DFT results

LDA run on hexagonal NbPtGe (P-6m2), V_Nb (q = 0), 36-atom cell, from the pure elements (remark: doubtful: it includes the strain energy of another functional's geometry) finished: formation energy = 0.81 eV
LDA run on BaPtZn3 (I4mm), (100) surface, 8.8 Å film (remark: doubtful: the cells may differ in a second way, such as a distortion that only some of them made, so their differences needn't come from the stated change) finished: work function = 1.78 eV
SCAN+rVV10 run on hexagonal Ba2Ga3Si (P-6m2) finished: density of states within about 0.4 eV of the Fermi level = 0.527 states/eV per atom
PET-OMat-S (machine-learned potential) run on L12 Fe3Pt(311) slab (Pm-3m), 6.6 Å film finished: surface energy = 2.21 J/m2
HSE06 run on orthorhombic Zn3Cd5SeTe7 (Pmm2) finished: onset of strong absorption (10 per μm) = 2.896 eV, reflectance at 589 nm = 25.30 %, refractive index at 589 nm = 3.014
r²SCAN+D3(BJ)-ATM run on monoclinic InAlTe2S (Cm) finished: volume = 29.2 Å³/atom
PBEsol run on tetragonal HgSnAs2 (I-42d), As_Hg (q = 0), 32-atom cell, from the pure elements finished: formation energy = 1.25 eV
PBEsol run on orthorhombic HfZrTi2Nb4Ge4 (Amm2) finished: volume = 17.3 Å³/atom
HSE06 run on monoclinic Sc15Mo3N16F2 (C2), middle pair (remark: doubtful: it includes the strain energy of another functional's geometry) finished: interaction energy of the pair (negative for attraction) = 1.330 eV
HSE06 run on tetragonal CaRuSn(100) slab (P4/nmm), 13.5 Å film finished: density of states within about 0.2 eV of the Fermi level = 0.311 states/eV per atom
PBEsol run on orthorhombic HfNbN2 (Pbcm) finished: volume = 10.9 Å³/atom
PBEsol run on rhombohedral In5AsSb4(11-20) slab (R-3m), 6.3 Å film finished: surface energy = 0.50 J/m2
r²SCAN+SOC run on LaIrSn3 (I4mm) finished: density of states within about 0.2 eV of the Fermi level = 0.304 states/eV per atom
HSE12s run on trigonal RbKAg2Te2 (P-3m1) finished: mean electron effective mass = 0.14 m_e
LDA run on TaCo2Al (Fm-3m) finished: density of states within about 0.4 eV of the Fermi level = 0.767 states/eV per atom, spin polarisation near the Fermi level = -5.93 %, largest spin moment on one atom = 0.758 μB; vs expt.: ordered moment 0.75 μB (for Co)
r²SCAN+rVV10 run on trigonal Ga2PSb(11-20) slab (P3m1), 10.2 Å film finished: surface energy = 0.56 J/m2